Computed values

Ca2AlSi in Amm2 by DFT (r2SCAN) → energy of formation -0.47 eV/atom
BeMgCd2Te4 in No. 111, -1.6% (001) biaxial strain by DFT (r2SCAN) → static permittivity 9.4
Ca3SeC3 in No. 65, under uniaxial strain of +1.5% in the [010] direction, other dimensions fixed by DFT (r2SCAN) → lowest optical phonon at the zone centre (negative if imaginary) 61.14 cm⁻¹
Zr2WV3 in No. 166, at the lattice parameters of Zr2WMo3 by DFT (PBEsol) → theoretical band gap 0.00 eV
PtPdTe3S in P3m1 by rVV10 → energy of formation -0.31 eV/atom
Ca2CdWO6 in No. 87, at a pressure of 6 GPa by DFT (r2SCAN) (remark: without LO-TO splitting) → top optical phonon 890 cm-1
LaSc3O6 in No. 146 by MACE-MPA-0 (machine-learned potential) → energy of formation -3.63 eV/atom
TiGeSi in No. 123 by DFT (LDA) (remark: doubtful: it includes the strain energy of another functional's geometry) → energy of formation -0.38 eV/atom
Ni5Al in No. 65, uniaxial strain ε = -1.5% along [001] by DFT (r2SCAN) → lowest optical phonon at the zone centre (negative if imaginary) 183.2 cm⁻¹
HfS in No. 109, -1% (001) biaxial strain by hybrid DFT (HSE06) → theoretical band gap 0.24 eV
ordered K0.5Na0.5CaBr3 in No. 146, at the lattice parameters of KNaSr2Br6 by DD-PBE0+SOC → theoretical band gap 7.04 eV
LaAu2Si2 in No. 139 by hybrid DFT (HSE06) → volume 19.5 Å³/atom; vs experiment: volume 19.15 Å³/atom (diffraction)
ordered AlAs0.2Sb0.8 in No. 44 by PET-OMAD-S+D3(BJ) (machine-learned potential) → energy of formation -0.08 eV/atom
LiZrRhSi in No. 216 by PET-MAD-S 1.6 (machine-learned potential) → lowest optical phonon at the zone centre (negative if imaginary) 179.5 cm⁻¹, mean lattice thermal conductivity at 300 K 3.669 W/(m K), mean lattice thermal conductivity at 300 K with a single isotope of each element 3.700 W/(m K)
ScZrV2P2 in No. 107 by AM05 → density of states within about 0.2 eV of the Fermi level 0.415 states/eV per atom
LiBa2AgAs2 in P-6m2 by PET-OMAD-S+D3(BJ) (machine-learned potential) → lowest optical phonon at the zone centre (negative if imaginary) 65.59 cm⁻¹, mean lattice thermal conductivity at 300 K 2.442 W/(m K), lattice thermal conductivity across the c axis at 300 K 2.758 W/(m K), lattice thermal conductivity along the c axis at 300 K 1.809 W/(m K), mean lattice thermal conductivity at 300 K with a single isotope of each element 2.451 W/(m K)
TiAlB4 in P6/mmm, 1 + 1 superlattice by DFT (PBEsol) → elastic constant C33 415.8 GPa, elastic constant C44 82.74 GPa, Drude plasma energy (mean over directions) 5.252 eV, Drude plasma energy (in the basal plane) 5.045 eV, Drude plasma energy (along c) 5.642 eV, resistivity times mean free path, ρλ (mean over directions) 10.67 10⁻¹⁶ Ω m²
BaCa3Zn4Ge4 in C2/m, -1.6% uniaxial strain along [001] by PET-OMAD-S (machine-learned potential) (remark: without LO-TO splitting) → top optical phonon 243 cm-1
Sc2Zn2Sn in No. 65 by hybrid DFT (HSE06) → theoretical band gap 0.00 eV
CaH2 in No. 136 by DFT (PBEsol) → energy relative to the Pnma structure 157.5 meV/atom
Ni7Al in No. 139, under biaxial strain of +1.5% in the (100) plane, other dimensions fixed by DFT (PBEsol) → net moment 0.32 μB/atom
Ga2AlBAs4 in P3m1 by PET-OMat-S (machine-learned potential) → energy of formation -0.12 eV/atom
Nb8Ni3Ru in No. 12, -2% (001) biaxial strain by DFT (r2SCAN) → volume 15.5 Å³/atom
Cs2TiBr5I in No. 107 by r2SCAN+rVV10 → theoretical band gap 1.32 eV
FeCo2Pb in No. 225 by hybrid DFT (HSE06) → elastic constant C44 66.03 GPa, largest spin moment on one atom 3.368 μB, Poisson's ratio (Hill average) 0.248, longitudinal speed of sound in a polycrystal 3.903 km/s, transverse speed of sound in a polycrystal 2.259 km/s, elastic Debye temperature 306.7 K
LiLuS2 in No. 166 by PET-OMat-S (machine-learned potential) → volume 19.5 Å³/atom
CsSrAs in No. 129 by DFT (PBEsol) (remark: without LO-TO splitting) → top optical phonon 154 cm-1
ordered Cs0.5Rb0.5NaZr0.5Ti0.5O3 in No. 38 by DFT (r2SCAN) → static permittivity 9.7
Mg3Cd2ZnO6 in No. 38 by mTASK → mean electron mass 0.36 m_e
Mg2OS in Pmmn by WC → theoretical smallest direct gap 3.212 eV
RhNiAg4 in No. 47 by BLYP → net moment 0.08 μB/atom
Pd2Ag2Zn in No. 139 by vdW-DF3-opt1 → density of states within about 0.2 eV of the Fermi level 0.243 states/eV per atom